Computed values

formula & symmetry & case & functional & remark & result & measured \\
\hline
Mo4SSe7 & Pm & - & HSE06@PBE & - & calculated min. direct gap 1.475 eV & - \\
A15 GaV3 & - & at 8 gigapascals & GGA-PBE & - & electronic density of states at the Fermi level N(E_F) 2.076 states/eV per atom & - \\
SnO2 & P3221 & - & SevenNet-0+D3(BJ) (machine-learned potential) & - & cell volume per atom 15.8 Å³ per atom & SnO2 (P42/mnm): volume = 11.91 Å³/atom (diffraction) \\
B4N3Sb & Amm2 & - & SevenNet-0 (machine-learned potential) & doubtful: it includes the strain energy of another functional's geometry & enthalpy of formation -0.06 eV/atom & - \\
AlGaInAs3 & P3m1 & - & MACE-MPA-0 (machine-learned potential) & - & cell volume per atom 25.5 Å³ per atom & - \\
Al2Ta3Ti3C4 & P-3m1 & (0001) in-plane biaxial strain of +1.2% & GGA-PBE & - & (0001) out-of-plane strain -0.703 % & - \\
β-quartz GeO2 & - & - & LDA & - & enthalpy of formation -1.85 eV/atom & GeO2 (phase not stated): formation enthalpy = -580 kJ/mol (298 K) \\
CuMnSe2 & P3m1 & - & PET-OMat-S (machine-learned potential) & - & incompressibility 59 GPa & - \\
B1 ZnO & - & initial space group C2/c & GGA-PBE & - & ΔE (vs. P42/mmc phase) -164.5 meV per atom & - \\
HfSi4C5 & P3m1 & - & PET-OMat-S (machine-learned potential) & - & frequency of the lowest Γ-point optical mode (negative values denote imaginary frequencies) 54.93 1/cm & - \\
Fe2ZrC & Fm-3m & - & r²SCAN & doubtful & DOS within ~0.2 eV of E_F 0.038 states/eV per atom & - \\
ordered Ta0.25Nb0.75P & Cmmm & - & RPBE & - & DOS within ~0.2 eV of E_F 0.733 states/eV per atom & - \\
cubic ScLaO3 & - & - & r²SCAN & - & cell volume per atom 13.3 Å³ per atom & ScLaO3 (Pnma): volume = 13.31 Å³/atom (diffraction) \\
Al2Ga2La & I4/mmm & - & GGA-PBE & - & enthalpy of formation -0.49 eV/atom & - \\
MoCr2CN2 & Amm2 & - & GGA-PBEsol & - & lattice parameter along the a axis 2.662 Å; cell parameter along the b axis 2.743 Å; cell parameter along the c axis 14.15 Å; theoretical density 7.710 g/cm^3; mean nearest-neighbour distance 2.047 Å; min. N–1NN distance 2.036 Å & - \\
perovskite SnCdO3 & - & uniaxially strained by +2.25% along [010] & r²SCAN & - & hole effective mass (harmonic mean over directions) 2.150 m0; total energy per atom referenced to zero strain 3.886 meV per atom; longitudinal stress in uniaxial tension (+) or compression (−) 4.701 GPa & - \\
Pd3CoSe2Te2 & P3m1 & -1.2% biaxial strain in the (0001) plane & MACE-MPA-0 (machine-learned potential) & - & total energy per atom referenced to zero strain 2.026 meV per atom; mean in-plane normal stress in the tension-positive convention -1.357 GPa & - \\
AlN & Fm-3m & - & LDA & - & calculated bandgap energy 4.38 eV & AlN (P63mc): band gap = 6.28 eV \\
Ag2GdSi2 & I4/mmm & - & GGA-PBEsol & - & net magnetic moment μ 1.39 μ_B/atom & - \\
ordered Sn0.5Ge0.5O2 & Cmmm & - & PBE+D3(BJ) & - & calculated bandgap energy 0.70 eV & - \\
cubic Sc2O3 & - & - & GGA-PBEsol & without LO-TO splitting & highest-frequency Γ mode without LO–TO splitting 655 1/cm & highest zone-centre phonon = 669 cm⁻¹ (powder, Raman) \\
Ni2CoGe6 & I4/mmm & - & GGA-PBE & without LO-TO splitting & highest-frequency Γ mode without LO–TO splitting 226 1/cm & - \\
CoNiAl2 & Pm & - & GGA-PBE & - & enthalpy of formation -0.62 eV/atom & - \\
SnGeSi10 & Cm & (010) in-plane biaxial strain of -2.4% & GGA-PBE & - & longest Sn bond length in the first coordination shell 2.537 Å; (010) out-of-plane strain 1.345 % & - \\